Calculated properties

ZrSe2 [P42/nmc] by HSE => calculated minimum vertical band gap 1.259 eV [lab value: ZrSe2 (P-3m1): smallest direct gap = 1.61 eV]
BC2N [Pmm2], +1.5% uniaxial strain parallel to [010] by HSE06@PBE => calculated minimum vertical band gap 2.911 eV
Cd4Te3Se [P-43m], +1% biaxial strain in the (111) plane by GGA-PBE => calculated minimum vertical band gap 0.401 eV
B1 lithium chloride, -1% uniaxial strain parallel to [111] by GW (G₀W₀@LDA) => calculated minimum vertical band gap 8.950 eV [lab value: unstrained LiCl (NaCl structure, Fm-3m): band gap = 9.5 eV (approximate value)]
vacancy-ordered double perovskite rubidium hexachlorotitanate by r²SCAN0 => calculated minimum vertical band gap 4.483 eV
W3MoS8 [Pmm2], -3.6% biaxial strain in the (010) plane by HSE06@PBE => calculated minimum vertical band gap 1.668 eV [lab value: Mo0.25W0.75S2 (alloy, P63/mmc): optical gap = 1.9 eV (1 layer, reflectance contrast at room temperature)]
InTe, sheet by HSE03 => calculated minimum vertical band gap 1.882 eV
Nb2TaPO10 [P-4] by GGA-PBE => calculated minimum vertical band gap 2.774 eV
HfTiO4 [P-4m2] by revPBE => calculated minimum vertical band gap 2.369 eV
AlIn5P6 [P3m1] by B3LYP => calculated minimum vertical band gap 1.852 eV
2H-WSSe, +5.4% [0001]/[11-20] shear strain by HSE => calculated minimum vertical band gap 2.229 eV [lab value: WSSe (alloy, P63/mmc): optical gap = 1.77 eV (1 layer, micro-photoluminescence peak)]
Mg2SrN2 [P-3m1], -2.4% biaxial strain parallel to (0001) by GGA-PBE => calculated minimum vertical band gap 1.742 eV
InAgPBr [I2_12_12_1], at 4 gigapascals by HSEsol => calculated minimum vertical band gap 1.405 eV
fluorite cadmium(II) fluoride [Fm-3m], at the lattice parameters of CaF2 by PBE0@PBE => calculated minimum vertical band gap 6.401 eV [lab value: unstrained CdF2 (Fm-3m): smallest direct gap = 8.4 eV]
wurtzite magnesia [P6_3mc], +3% biaxial strain parallel to (11-20) by GW (G₀W₀@PBE) => calculated minimum vertical band gap 5.551 eV [lab value: unstrained MgO (Fm-3m): band gap = 7.8 eV (direct)]
cubic sodium magnesium fluoride by PBE+D3(BJ) => calculated minimum vertical band gap 6.470 eV